Simulation summary

compound & symmetry & system & measured & theory & remark & result \\
\hline
CuPt-ordered Ga$_{0.5}$Al$_{0.5}$As & R3m, no. 160 & -1.5% axial strain in the [1$\bar{1}$00] direction & - & GFN1-xTB (tight binding) & - & volume 22.7 Å³/atom \\
SnMgO$_2$ & P2$_1$/m, no. 11 & +1% [010] uniaxial strain, lateral dimensions fixed & - & revPBE+D3(BJ) & - & hole mass (harmonic mean over directions) 1.122 m_e; energy relative to the unstrained cell 0.278 meV/atom; uniaxial stress, positive in tension 0.811 GPa \\
hcp hafnium & - & - & volume 22.35 Å³/atom (diffraction) & DFT (PBE) & - & volume 22.4 Å³/atom \\
Al$_4$N$_3$P & P$\bar{6}$m2, no. 187 & - & - & DFT-LDA & doubtful: it includes the strain energy of another functional's geometry & energy of formation -0.23 eV/atom \\
GaInO$_3$ II & - & - & - & mBJ & - & hole mass (harmonic mean over directions) 1.924 m_e \\
nickel disilicide & Fm$\bar{3}$m, no. 225 & biaxially strained by +2% in the (110) plane & - & optB88-vdW & - & density of states within about 0.2 eV of the Fermi level 0.299 states/eV per atom; mean Fermi velocity 6.720 10⁵ m/s \\
VHf$_2$Se$_6$ & P$\bar{3}$m1, no. 164 & - & - & DFT (PBEsol) & doubtful & calculated band gap 0.00 eV \\
Au3InBi & P2/m & -3% biaxial strain in the (001) plane, other dimensions held & - & DFT (PBEsol) & doubtful: the k-mesh, or the interpolation on it, may be too coarse & density of states within about 0.2 eV of the Fermi level 0.312 states/eV per atom \\
Ga3AlP4 & R3m & at 1.5 GPa & - & DFT (PBE) & - & hole mass (harmonic mean over directions) 0.264 m_e \\
2H-molybdenum ditelluride & - & +1% axial strain in the [11$\bar{2}$0] direction & unstrained MoTe2 (hexagonal, P63/mmc): density 7.7 g/cm³ (298 K); unstrained MoTe2 (P63/mmc): a = 3.52, c = 13.91 Å (single crystal, 100 K, single-crystal X-ray diffraction) & r2SCAN+rVV10 & - & lattice constant c 14.17 Å; density 7.499 g/cm³; mean distance to the nearest neighbour 2.721 Å; shortest distance from Te to its first shell of neighbours 2.721 Å; longest distance from Te to its first shell of neighbours 2.729 Å; mean transverse strain -0.233 % \\
Fe2PtNi & P2/m & - & - & DFT (PBE) & - & density of states within about 0.2 eV of the Fermi level 0.888 states/eV per atom; mean Fermi velocity 3.091 10⁵ m/s; spin polarisation near the Fermi level -58.69 %; largest spin moment on one atom 2.812 μB \\
AsTe & Fm$\bar{3}$m, no. 225 & biaxially strained by -1% in the (111) plane & - & DFT (PBEsol) & - & lattice constant a 5.827 Å; density 6.800 g/cm³; mean distance to the nearest neighbour 2.914 Å; shortest distance from As to its first shell of neighbours 2.914 Å; longest distance from As to its first shell of neighbours 2.914 Å; strain normal to the (111) plane 1.522 % \\
TaBiTe$_4$ & P$\bar{6}$m2, no. 187 & - & - & DFT (PBE) & doubtful: it includes the strain energy of another functional's geometry & energy of formation -0.03 eV/atom \\
tin ditelluride & Fd$\bar{3}$m, no. 227 & biaxially strained by +1.5% in the (001) plane & - & PBE+D3(BJ) & - & volume 32.0 Å³/atom \\
perovskite-type Mn$_4$C & - & -3% (111) biaxial strain, out-of-plane dimension fixed & - & DFT (PBE) & doubtful & density of states within about 0.2 eV of the Fermi level 0.774 states/eV per atom; spin polarisation near the Fermi level 47.82 %; largest spin moment on one atom 3.039 μB; energy relative to the unstrained cell 31.95 meV/atom; mean in-plane stress, positive in tension -17.30 GPa \\
In2O3 & Pnma & - & In2O3 (cubic bixbyite, Ia-3): band gap 2.7 eV (single crystal, photoemission) & r2SCAN+D4 & - & calculated smallest direct gap 0.899 eV \\